Calculated properties

triclinic double perovskite Sr2MgMoO6, O-site Se (Se_O) (site 1 of 3), 1-in-18 replacement by HISS -> calculated width of the largest electronic gap close to EF 2.866 eV, calculated energy of the lowest unoccupied state relative to the highest occupied state 2.866 eV; vs expt.: undoped Sr2MgMoO6 (P-1): optical gap 2.7 eV (at room temperature, from the onset of optical absorption)
triclinic Cd2Hg2STe3 in P1, neutral vacancy on the Te sublattice (V_Te) (site 3 of 3), 32-atom supercell by HSE06 hybrid DFT -> calculated width of the largest electronic gap close to EF 1.299 eV, calculated energy of the lowest unoccupied state relative to the highest occupied state 1.299 eV
cubic Sr2ZrMnO6 in Fm-3m, Sr-site La (La_Sr), 1-in-8 replacement by HSE06 hybrid DFT (remark: not the ground state) -> calculated width of the largest electronic gap close to EF 2.769 eV, calculated energy of the lowest unoccupied state relative to the highest occupied state 0.000 eV, total spin magnetic moment of the cell 13 Bohr magnetons, largest single-site spin moment (m_max) 3.147 Bohr magnetons
trigonal Y2H2ClI3 in P3m1 by HSE06+D3 -> calculated width of the largest electronic gap close to EF 3.973 eV, calculated energy of the lowest unoccupied state relative to the highest occupied state 3.973 eV